- Bi2O2ClBr (P21/m), 2D slab, 2 layers thick: HSE06@PBE ionization potential (IP) 7.93 eV
- MnB2 (P6/mmm), Ti substituting for Mn (TiMn), 1 out of 8: revTPSS average DOS within approximately ±0.4 eV of the Fermi level 0.300 states/eV per atom, spin polarization around the Fermi energy -14.47 %, M_tot per cell 2.749 μB, largest on-site spin moment 2.324 μB
- WSSe (R3m), sheet, 2 layers: PBE+D3(BJ) mean nearest-neighbour distance 2.454 Å, thickness between the outermost atoms 9.473 Å, mean interlayer distance 6.211 Å
- Ba2ZrSnO6 (P4/mmm), In substituting for Zr, 1 in 4: HSE06 (remark: doubtful) M_tot per cell 0.008 μB, largest on-site spin moment 0.063 μB
- B1 AlN, (110) surface, 11.5 Å slab: PBE0@PBE calculated electronic band gap 3.12 eV; vs experimental value: bulk AlN (2H, P63mc): band gap 6.2 eV (300 K)
- In2TeSe (R3m): rev-vdW-DF2 formation energy from the elements -0.39 eV/atom
- alpha-NaAlO2, (11-20) surface, 5.7 Å slab: r2SCAN ionization potential (IP) 5.92 eV
- quartz-type GeO2, N substituting for O (NO), 16.7% N-doped: PBEsol (remark: doubtful) largest on-site spin moment 0.310 μB
- Cu, (111)-oriented film, slab thickness of about 10 Å: PBE average DOS within approximately ±0.2 eV of the Fermi level 0.319 states/eV per atom
- Ni2B (I4/mcm), (101) surface, 8.0 Å film: vdW-DF2 average DOS within approximately ±0.2 eV of the Fermi level 0.604 states/eV per atom
- PdNi2 (C2/c): PET-OMat-S (machine-learned potential) formation energy from the elements 0.03 eV/atom
- SnSiGe2 (Pm), Ga substituting for Si (site 1 of 3), 1 in 6: PET-OMAD-S (machine-learned potential) substitution energy E_sub -0.13 eV
- Fe2AsCl (P4mm): rev-vdW-DF2 average DOS within approximately ±0.2 eV of the Fermi level 0.513 states/eV per atom, avg. Fermi velocity vF 2.831 10⁵ m/s, spin polarization around the Fermi energy 16.75 %, largest on-site spin moment 2.291 μB
- C54-TiSi2: LDA cell length a 4.726 Å, cell length b 8.116 Å, unit-cell parameter c 8.447 Å, density 4.266 g cm⁻³, mean nearest-neighbour distance 2.507 Å, shortest interatomic distance 2.501 Å; vs experimental value: a = 4.8, b = 8.27, c = 8.55 Å (quoted from Rosenkranz and Frommeyer, on the paper's own axes), density 4.04 g/cm³ (C54)
- Li6O2ClBr (P4/mmm), neutral Li vacancy (VLi) (10-fold site), 30-atom supercell: AM05 M_tot per cell 0.940 μB, largest on-site spin moment 0.317 μB
- rock-salt RbBr, neutral Br vacancy (VBr), 32-atom supercell: r2SCAN average displacement of first-nearest-neighbor atoms away from the defect site 0.007 Å, maximum atomic displacement in the host lattice 0.007 Å
- Fe2PtNi (P2/m), Al substituting for Fe (AlFe) (next to 6 Fe, 4 Ni and 2 Pt), 1 out of 16: PBE cell length a 4.477 Å, cell length b 2.673 Å, unit-cell parameter c 4.525 Å, average distance from the impurity site to the 12 nearest atoms 2.649 Å, change in average atomic volume 0.212 %
- Si9Ge3N16 (P1), neutral N vacancy (VN) (site 8 of 16), 28-site supercell, all Δμ = 0 relative to the elemental phases: revTPSS (remark: doubtful: it includes the strain energy of another functional's geometry) E_form 5.29 eV
- CdZnO2 (P3m1), (11-20) surface, 6.9 Å slab: PBE ionization potential (IP) 5.82 eV
- SnSi2 (I41/amd): PET-OMat-S (machine-learned potential) formation energy from the elements 0.15 eV/atom
- beta-GaSe (P63/mmc), sheet, 4 layers: LDA ionization potential (IP) 5.41 eV; vs experimental value: GaSe (phase not stated): ionisation energy 5.4 eV
- CoFe, (010)-oriented film, ~10 Å thick ({110} of the parent cubic lattice), outermost Fe replaced by W: PBEsol average DOS within approximately ±0.2 eV of the Fermi level 1.239 states/eV per atom, spin polarization around the Fermi energy -47.26 %, largest on-site spin moment 2.653 μB
- NbMoN2 (P-6m2), (11-20) surface, 4.3 Å slab: r2SCAN surface energy γ 2.57 J/m²
- LiBeP (P4/nmm), (100) surface, 5.4 Å slab: HSE06@PBE EA 3.41 eV
- Tl3Cl2I (P-6m2), (11-20) surface, 9.2 Å slab: PBE0@PBE calculated electronic band gap 4.05 eV
- Mg2TiSiO6 (Cm): PBE mean nearest-neighbor distance dNN(Si) 1.660 Å, mean nearest-neighbor distance dNN(Ti) 1.747 Å
- Ga5AlAs6 (R3), Si substituting for As (SiAs) (site 3 of 4), 1 out of 12: r2SCAN substitution energy E_sub 1.78 eV
- Ga4Sb3P (P-43m): PBE highest Γ-point phonon frequency of the simulation cell 289.4 cm⁻¹
- NbMoC2 (P-3m1), neutral native C interstitial (C_i), 36-atom supercell: r2SCAN maximum atomic displacement in the host lattice 0.098 Å
- Ge3N4 (P31c), O substituting for N (site 4 of 4), 1 in 16: PBE+D3 (remark: doubtful: it includes the strain energy of another functional's geometry) substitution energy E_sub -0.92 eV
- GaCCl (P-3m1), sheet, 1 layer: rev-vdW-DF2 mean nearest-neighbour distance 2.015 Å, thickness between the outermost atoms 6.692 Å, cell length a 3.313 Å
- Pt2CdSn (P-6m2), neutral Sn antisite on the Cd site (SnCd), 32-atom supercell: PBE average DOS within approximately ±0.4 eV of the Fermi level 0.362 states/eV per atom